Simulation summary

formula  space group  system  method  volume [A^3/atom]  experiment
3R-WS2  R3m  -  HSE06+D3(BJ)  17  volume 17.74 Å³/atom (diffraction)
TaWRu4Ag2  #12  -  PET-MAD-S 1.6 (machine-learned potential)  15  -
YTi2N3  #164  -  HISS  11  -
InGa3P3As  #160  (0001) in-plane biaxial strain of -1.5%  MS0  22  -
SrAu2Al  #166  -  optB88-vdW  24  -
SiGeO4  #15  -  rigid-ion Morse (force field)  13  -
HgZnTe2  P-4m2  -1.5% biaxial strain in the (001) plane  r2SCAN  31  -
Cs3TaTe2Po2  #42  -  mBEEF  53  -
LuHBr2  #194  -  HSE06+D3  22  -
HgZn2Se3  #9  -  HSE06  25  -
AlGa5N3P3  #8  -  r²SCAN+D3(BJ)  15  -
scheelite-type ScVO4  -  (001) in-plane biaxial strain of +1.5%  r²SCAN+rVV10  10  unstrained ScVO4 (I41/amd): volume 11.72 Å³/atom (diffraction)
HfNb2N3  #187  -  BEEF-vdW  11  -
Zr2Ga  I4/mcm  -  LDA  19  volume 20.39 Å³/atom (diffraction)
BeB2C2  Pnnm  -  r2SCAN  8  -
Na2TaNbO6  #44  -  r2SCAN  12  -